Calculated properties

At the r2SCAN, with a core hole level, MoReOsB6 [Ama2] (element: B) shows a mean B 1s BE (with core hole) of 187.53 eV and a site-to-site spread in B 1s binding energy (max − min) of 0.25 eV. At the r2SCAN+rVV10 level, orthorhombic YCa$_4$AsS$_4$ [Immm, #71] shows a bulk modulus B$_0$ of 66 GPa. Experiment gives GaN (P63mc) a volume of 11.52 Å³/atom (diffraction). According to r2SCAN, cubic gallium mononitride [I432, #211] has a volume of 17 Å3/atom. At the HSEsol level, tetragonal ZnMgP$_4$ [P4$_1$, #76] shows a computed VBM–CBM gap of 2.0 eV. Measurements on TiO2 (phase not stated) find a band gap of 3.0 eV (bulk). At the r2SCANh level, rhombohedral titanium(IV) oxide [R3, #146] shows a computed VBM–CBM gap of 3.2 eV. Experimentally, MoWSe2S2 (alloy, P63/mmc) has an optical gap of 1.74 eV (nanostructure, UV-Vis absorbance). At the QSGW with the vertex level, hexagonal MoWSe$_2$S$_2$ [P$\bar{6}$m2, #187] shows a QP energy gap at the vertex-corrected QSGW level of 0.91 eV and a minimum direct band gap from QSGW with vertex corrections of 1.07 eV. According to a learned potential, Reuss's bound at 300 K, on a structure that the potential relaxed and DFT didn't, hexagonal hafnium disilicide [P6$_2$22, #180] has a Reuss bulk modulus at 300 K from a machine-learning interatomic potential of 141.5 GPa. At the r2SCAN level, tetragonal Lu$_2$CN [P4/mmm, #123] shows a volume of 14 Å3/atom. At the DD-r2SCANH level, wurtzite carborundum shows an offset of the lowest direct gap above the band gap computed with DD-r²SCANH of 1.92 eV. According to r2SCAN+rVV10, monoclinic Al$_4$AgNaK$_2$S$_8$ [P2$_1$/c, #14] has a ΔE$_f$ of -1.3 eV atom⁻¹. At the r2SCAN+rVV10 with the gap of HSE06, with independent particles level, monoclinic Ga$_2$Zn$_6$Sb$_4$Te$_5$ [P2$_1$, #4] (gap: HSE06, wavelength: 1550, height: 310) shows a n$_{max}$ at 1550 nm of 3.23. In the lab, Gd2O3 (Ia-3) shows an electronic permittivity of 4.4 (square of refractive index). At the HSE06, on the structure from r2SCAN level, monoclinic gadolinium sesquioxide [C2/m, #12] shows an electronic part of the relative permittivity (ε$_{el}$) of 4.05. According to r2SCAN with the gap of HSE06, with independent particles, trigonal SnCdBi$_2$S$_5$ [P3m1, #156] has a k$_{film}$(365 nm) of 2.54 and a film refractive index at 365 nm of 4.33. At the r2SCAN+U+rVV10 level, cubic Co$_2$BeO$_4$ [Fd$\bar{3}$m, #227] shows a bulk modulus B$_0$ of 251 GPa. At the r2SCAN level, LiZrAlC2 [P2/m] shows a density of 4.38 g/cm3, a signed distance to the hull of all other phases (positive above) of 150 meV per atom, a cohesion energy of 5.61 eV atom⁻¹ and a density of states at the Fermi level of 0.06 per eV per atom. According to r2SCAN, orthorhombic Ga$_2$Ni$_2$CoGe [Cmmm, #65] has a ΔE$_f$ of -0.3 eV atom⁻¹. At the AMSET (on r2SCAN's bands) level, KNaZn2As2 [P-3m1] (wavelength: 630, thickness: 600, diameter: 10, bias: 0.5, gap: HSE06, bands: semilocal) shows a photodiode electron mobility μ$_n$ of 541.0 cm²/Vs and a photodiode hole mobility μ$_h$ of 112.7 cm²/Vs. When YN (Fm-3m) is measured, the formation enthalpy is -71 kcal/mol, or -1.54 eV/atom (298 K). According to HSE06, YN [F-43m] has a ΔE$_f$ of -1.5 eV atom⁻¹. At the r2SCAN level, monoclinic V$_2$NbBi$_2$Cs$_3$O$_{12}$ (010) [C2/c, #15] shows an ionisation energy of 5.1 eV. At the vdW-DF3-opt2 level, rhombohedral calcium pernitride [R$\bar{3}$m, #166] shows a largest atom-resolved magnetic moment of 0.30 μ_B, a magnetisation μ$_{0M}$ of 0.00 T and a lowest energy among non-FM spin configurations, referenced to FM of -50 meV per magnetic atom. According to r2SCAN+U, with independent particles, orthorhombic RhPt$_2$CoO$_5$ [Imm2, #44] (gap: HSE06, wavelength: 365, period: 100, width: 30, height: 150) has a film refractive index at 365 nm of 2.11 and a k$_{film}$(365 nm) of 1.14. According to r2SCAN, monoclinic SnZrO$_4$ [Pc, #7] has a density of 6.41 g/cm3, a signed distance to the hull of all other phases (positive above) of 43 meV per atom and a cohesion energy of 6.15 eV atom⁻¹. According to r2SCAN+U, monoclinic Hf$_2$Fe$_4$PbSr$_4$Ba$_4$O$_{16}$Br$_6$ (001) [P2/m, #10] has a surface formation energy of 0.0 J m⁻². According to r2SCAN, monoclinic TaInBa$_2$S$_6$ [P2$_1$/c, #14] (remark: without LO-TO splitting) has a maximum zone-center phonon frequency (no LO-TO splitting) of 407 cm^-1.